DFT results

| formula | symmetry | case | experimental value | theory | remark | result |
|---|---|---|---|---|---|---|
| Zn2SSe | P3m1 | +1% biaxial strain in the (0001) plane, other dimensions held | - | OFR2 | - | strain energy Es 1.565 meV/atom; average in-plane stress (tensile positive) 1.647 GPa |
| BaPtGa | P-6m2 | - | - | rSCAN | doubtful: it includes the strain energy of another functional's geometry | E_form -0.79 eV atom⁻¹ |
| ordered Ta0.5Nb0.5Au | P4/mmm | - | - | PBEsol | - | cell volume per atom 17.0 Å^3/atom |
| antiperovskite NSbSr3 | - | - | - | PBEsol | - | cell volume per atom 27.2 Å^3/atom |
| Al2AsGaP2 | I-4m2 | - | - | PET-MAD-S 1.6 (machine-learned potential) | - | lowest zone-centre optic mode frequency (negative when imaginary) 98.33 cm-1; mean phonon thermal conductivity κph at a temperature of 300 K 44.05 W/(m K); lattice thermal conductivity perpendicular to the c axis at 300 K 50.19 W/(m K); isotopically pure lattice thermal conductivity κ_pure at 300 K, averaged over x, y and z 45.16 W/(m K) |
| FeNbNiSi2 | I-4m2 | - | - | HSE06 | without LO-TO splitting | top zone-centre optical mode 555 cm-1 |
| KScZr2O6 | Imm2 | - | - | HSE06 | - | theoretical smallest valence-to-conduction band gap at the same k-point 5.420 eV; hole effective mass (harmonic mean over directions) 1.202 m0 |
| Be2CuInTe4 | I-42m | constrained to the Be2CuGaTe4 lattice | - | HSE06 | - | theoretical electronic band gap 1.52 eV |
| AgF6PdRb2 | Fm-3m | - | - | BLYP | doubtful: it includes the strain energy of another functional's geometry | E_form -2.19 eV atom⁻¹ |
| BaGa2 | Fd-3m | - | - | PBEsol | - | bulk modulus B0 45 GPa |
| VPt | P4/mmm | +2% uniaxial strain along [001] | unstrained VPt (P4/mmm): volume 14.08 Å³/atom (diffraction) | r2SCAN-L | - | cell volume per atom 14.4 Å^3/atom |
| AgGa3Y4 | P4/mmm | - | - | r2SCAN | - | intrinsic resistivity at 300 K 44.5 micro-ohm cm |
| Li2Ta3 | I4/mmm | - | - | optB86b-vdW | - | E_form 0.36 eV atom⁻¹ |
| Ag4I5Li | R-3m | - | - | r2SCAN+SOC | - | cell volume per atom 28.6 Å^3/atom |
| AgTlSe2 | R-3m | - | AgTlSe2 (P-31m): volume 28.01 Å³/atom (diffraction) | HSE06 | - | cell volume per atom 23.2 Å^3/atom |
| ZrOsSi | P-62m | on the lattice of ZrOsGe | - | BEEF-vdW | - | N(E) within ~0.2 eV of EF 0.481 states/eV per atom |
| antiperovskite Mn3NZn | Pm-3m | - | volume 11.88 Å³/atom (diffraction) | HSE06 | - | cell volume per atom 13.2 Å^3/atom |
| Nb5Pb | Cmmm | - | - | BEEF-vdW | - | N(E) within ~0.2 eV of EF 0.872 states/eV per atom |
| Ca2O8Pb3 | C2/m | 5 GPa | - | r2SCAN | - | lowest zone-centre optic mode frequency (negative when imaginary) 71.40 cm-1; average high-frequency dielectric constant 4.203; long-wavelength index of refraction (isotropic average) 2.050 |
| AlNi2Pd | P4/mmm | 7.5 GPa | - | PBEsol | - | cell volume per atom 11.7 Å^3/atom |
| Nb2Zn | I4/mmm | - | - | HSE06 | - | N(E) within ~0.2 eV of EF 0.651 states/eV per atom; mean Fermi velocity ⟨vF⟩ 3.726 10⁵ m/s |
| CdSeSnTe | P6_3mc | - | - | BEEF-vdW | - | cell volume per atom 36.7 Å^3/atom |
| Br3ClHgNa2 | Cm | - | - | LDA | - | theoretical smallest valence-to-conduction band gap at the same k-point 2.125 eV |
| AsGa4N3 | P3m1 | -3% uniaxial deformation along [1-100] | - | PET-MAD-S 1.6 (machine-learned potential) | without LO-TO splitting | top zone-centre optical mode 662 cm-1 |